Calculated properties

[DFT (r2SCAN)] NbO(AsO4) (P212121): calculated direct band gap = 3.48 eV
[r2SCAN+rVV10] InGaSe3 (P61): calculated direct band gap = 1.87 eV
[hybrid DFT (HSE06)] monoclinic K2CdSnTeSeS2 (Cm): calculated direct band gap = 2.75 eV, calculated energy gap including spin-orbit interaction = 2.67 eV, volumetric mass density = 4.03 g/cm³, E_hull (compound itself excluded from the hull) = 32 meV/atom
[DFT (r2SCAN)] cubic Tl3TaO4 (I-43m): calculated direct band gap = 3.16 eV
[DFT (r2SCAN)] hexagonal Be4Sn2O7 (P63mc): calculated direct band gap = 3.94 eV
[hybrid DFT (HSE06)] rhombohedral TlSbSiO5 (R-3): calculated direct band gap = 3.36 eV
[hybrid DFT (HSE06)] trigonal KZnAlAs2 (P3m1): calculated direct band gap = 1.33 eV
[hybrid DFT (HSE06)] hexagonal ordered MoSe1.5S0.5 (P-6m2): calculated direct band gap = 0.91 eV
[hybrid DFT (HSE06)] KTaTe2 (P63/mmc): calculated direct band gap = 1.04 eV
[DFT (r2SCAN)] ZnCoAlO4 (Imma): calculated direct band gap = 1.72 eV
[hybrid DFT (HSE06)] LiBa4Ir3N6 (Im-3m): calculated direct band gap = 2.54 eV
[hybrid DFT (HSE06)] rhombohedral CaMg(O2)2 (R-3): calculated direct band gap = 5.50 eV
[hybrid DFT (HSE06)] kesterite-type copper magnesium tin selenide: calculated direct band gap = 0.97 eV
[hybrid DFT (HSE06)] ZnInAl3As4Se (R3m): calculated direct band gap = 1.51 eV, calculated energy gap including spin-orbit interaction = 1.38 eV, volumetric mass density = 4.41 g/cm³, E_hull (compound itself excluded from the hull) = 23 meV/atom
[hybrid DFT (HSE06)] cubic Ba2BiGaO6 (Fm-3m): calculated direct band gap = 0.31 eV
[hybrid DFT (HSE06)] La3Ga3Al2O12 (Ia-3d): calculated direct band gap = 5.02 eV, calculated energy gap including spin-orbit interaction = 5.02 eV
[hybrid DFT (HSE06)] orthorhombic PdSeS (P212121): calculated direct band gap = 1.30 eV; vs measured: PdSeS (alloy, Pbca): band gap 0.65 eV
[hybrid DFT (HSE06)] tetragonal CsMnBi (P4/nmm): calculated direct band gap = 1.27 eV
[HSE06+D3] HgSe (Pnma): calculated direct band gap = 2.02 eV, volumetric mass density = 9.00 g/cm³, E_hull (compound itself excluded from the hull) = 46 meV/atom; vs measured: HgSe (F-43m): band gap 0.0 eV (zero-gap material); HgSe (zincblende, F-43m): density 8.27 g/cm³
[HSE06+D3] tetragonal AgHg2GaTe4 (I-42m): calculated direct band gap = 0.73 eV, calculated energy gap including spin-orbit interaction = 0.45 eV, volumetric mass density = 7.22 g/cm³, E_hull (compound itself excluded from the hull) = 4 meV/atom
[hybrid DFT (HSE06)] Sr4PbO5 (C2/m): calculated direct band gap = 3.90 eV
[hybrid DFT (HSE06)] orthorhombic IrBeB3 (Pmn21): calculated direct band gap = 2.34 eV, calculated energy gap including spin-orbit interaction = 1.94 eV, volumetric mass density = 9.50 g/cm³, E_hull (compound itself excluded from the hull) = 110 meV/atom
[hybrid DFT (HSE06)] rhombohedral LiBC (lithium borocarbide) (R3m): calculated direct band gap = 2.37 eV
[hybrid DFT (HSE06)] trigonal Bi4GeSe7 (P-3m1): calculated direct band gap = 0.73 eV
[hybrid DFT (HSE06)] monoclinic Cs4Cu2Cd5S8 (C2): calculated direct band gap = 3.20 eV
[hybrid DFT (HSE06)] hexagonal AcN (actinium mononitride) (P63mc): calculated direct band gap = 1.56 eV, calculated energy gap including spin-orbit interaction = 0.84 eV
[DFT (r2SCAN)] tetragonal Zn2SnON2 (I-4m2): calculated direct band gap = 0.54 eV
[hybrid DFT (HSE06)] cubic Rb4Sr28Sn11Bi28 (P23): calculated direct band gap = 0.80 eV
[hybrid DFT (HSE06)] orthorhombic Hg(NH2)Cl (mercury amide chloride) (Pmma): calculated direct band gap = 3.98 eV
[hybrid DFT (HSE06)] rhombohedral SrHf(BO3)2 (R-3): calculated direct band gap = 7.19 eV
[hybrid DFT (HSE06)] tetragonal Ti2GeO6 (P42/mnm): calculated direct band gap = 2.97 eV, calculated energy gap including spin-orbit interaction = 2.97 eV
[hybrid DFT (HSE06)] orthorhombic InO (indium(II) oxide) (Pbca): calculated direct band gap = 1.82 eV, calculated energy gap including spin-orbit interaction = 1.82 eV